La4ScAlLu2O12 in #8; PBE (remark: doubtful); hole mass (harmonic mean over directions): 3.443 m_e
MgSiO3 in #12; PBE (remark: without LO-TO splitting); top optical phonon: 968 cm⁻¹ [expt.: MgSiO3 (R-3): highest zone-centre phonon = 802 cm⁻¹ (powder, 293 K, Raman spectroscopy)]
ZrCuSi2 in #129; AM05; density of states within about 0.2 eV of the Fermi level: 0.417 states/eV per atom
ordered In0.5Ga0.5S0.5Se0.5 in #156; PBE+D3(BJ); energy of formation: -0.57 eV per atom
Bi2Te3 in #166, ultrathin sheet, layer count 2; LDA; theoretical band gap: 0.50 eV [expt.: Bi2Te3 (rhombohedral tetradymite, R-3m): band gap = 0.14 eV (film, 10 layers, 300 K, ARPES)]
InN in F-43m, (110) surface, 3.6 Å film; PBE; mean distance to the nearest neighbour: 2.073 Å; distance between the film's outermost nuclei: 1.825 Å; shortest distance between two atoms: 2.073 Å
Cs2CuF6 in #225; PBEsol (remark: doubtful); density of states within about 0.4 eV of the Fermi level: 0.342 states/eV per atom; spin polarisation near the Fermi level: 81.14 %
CoCuAl(110) in #216, slab thickness = 7.7 Å; r2SCAN; work function: 4.25 eV
InSb(110), slab thickness = 14.1 Å; PW91 (remark: doubtful: it includes the strain energy of another functional's geometry); surface energy: 0.39 J/m²
Cd2SSe in P3m1, neutral Cd vacancy (next to 3 S and 1 Se), 36-atom cell, from the pure elements; PBE (remark: doubtful: it includes the strain energy of another functional's geometry); defect formation energy: 3.39 eV
Y2Sc3InN6 in C2/m, neutral In-on-Y antisite, 24-atom cell; r2SCAN; theoretical widest gap near the Fermi level: 1.378 eV; theoretical gap between filled and empty levels: 1.378 eV
La4S5O in Cm; MACE-MPA-0 (machine-learned potential) (remark: without LO-TO splitting); top optical phonon: 424 cm⁻¹